Simulation summary

crystal  symmetry  case  lab value  method  remark  top zone-centre optical mode [1/cm]
NbTi₃C₂N₂  I4/mmm  -  -  PET-OMAD-S (machine-learned potential)  without LO-TO splitting  671
WMo2S4Te2  Cm  -1% uniaxial strain along [010]  -  rVV10  without LO-TO splitting  404
CsVOBrCl₃  P1  -  -  DFT-PBEsol  without LO-TO splitting  1043
Sr₂Sc₂O₅  P4/mmm  using the Ba₂Sc₂O₅ cell parameters  -  DFT-PBEsol  without LO-TO splitting  692
Sr4CdCuP2As2  Pm  -  -  DFT-HSE06  without LO-TO splitting  334
Ga₃AlP₂Sb₂  R3m  using the Ga₃AlAs₂Sb₂ cell parameters  -  DFT-PBEsol  without LO-TO splitting  400
Nb₅Al₃  Cmmm  -  -  HISS  without LO-TO splitting  344
AuAgIn₃Sn  Pmm2  P = 1.5 GPa  -  PET-MAD-S 1.6 (machine-learned potential)  without LO-TO splitting  150
B3PAsSb  P3m1  -2.25% biaxial strain in the (0001) plane, other dimensions held  -  DFT-PBEsol  without LO-TO splitting  805
InSiCN  P3m1  -  -  PET-OMat-S (machine-learned potential)  without LO-TO splitting  796
TiZrMoSi₆  P2  -  -  MACE-MPA-0 (machine-learned potential)  without LO-TO splitting  380
full-Heusler Co₂MnGa  -  (111)-plane biaxial strain: +2%, cell clamped out of plane  Co2MnGa (Fm-3m): highest zone-centre phonon 260 cm⁻¹ (film, room-temperature infrared reflectance and transmittance)  DFT-HSE06  doubtful; without LO-TO splitting  248
CaNi₂AgZn₂  P3̄m1  -  -  DFT-HSE06  without LO-TO splitting  213
BiSbOS₂  P4/nmm  (001) plane strained biaxially by -3%  -  r2SCAN+D3(BJ)  without LO-TO splitting  520
BeCd₃Te₄  Amm2  -  -  DFT-PBEsol  without LO-TO splitting  406
Mn₃Co₄Zn  R3̄m  -  -  DFT-PBEsol  without LO-TO splitting  283
L12 MnNi3  Pm-3m  -1% uniaxial strain along [110]  -  MEAM (force field)  without LO-TO splitting  324
GaPO₂S₂  P1  -  -  DFT-PBEsol  without LO-TO splitting  992
LiSi₂P₃  Imm2  applied [001]–[100] shear of +2.25%  -  DFT-HSE06  without LO-TO splitting  536
HfSnS₄  P3m1  +1.5% uniaxial strain parallel to [11̄00]  -  PET-OMat-S+D3(BJ) (machine-learned potential)  without LO-TO splitting  352
RbK₄AuSb₂  R3̄m  -  -  DFT-r2SCAN  without LO-TO splitting  168
LiNbOsPb  F4̄3m  using the LiNbOsSn cell parameters  -  DFT-PBEsol  without LO-TO splitting  404
Ag₂GeS₃  Cc  -  -  PET-OMAD-S (machine-learned potential)  without LO-TO splitting  400
Ga₅P₂Sb₃  I4̄m2  -  -  DFT-r2SCAN  without LO-TO splitting  338
TiMoSi₂C₄  P3m1  -  -  vdW-DF2  without LO-TO splitting  700
YRu₂GeSi  I4mm  -  -  DFT-HSE06  without LO-TO splitting  404
In₂Ga₂AsSb₃  Pmm2  (100)-plane biaxial strain: +2%, cell clamped out of plane  -  SG4  without LO-TO splitting  213
Zr₂NiAl₈  P4/mmm  -  -  DFT-HSE06  without LO-TO splitting  382
CsAcF₄  P4/mmm  ε = +3% along [001], all other strain components zero  -  DFT-r2SCAN  without LO-TO splitting  340
Pd₃NiSi₂  P4̄m2  -  -  DFT-HSE06  without LO-TO splitting  357
magnesium orthosilicate  P3̄m1  -  Mg2SiO4 (Fd-3m): highest zone-centre phonon 834 cm⁻¹ (Raman)  r2SCAN+D3(BJ)-ATM  without LO-TO splitting  989
InGa5Sb6  P-4m2  -  -  PET-MAD-S 1.6 (machine-learned potential)  without LO-TO splitting  224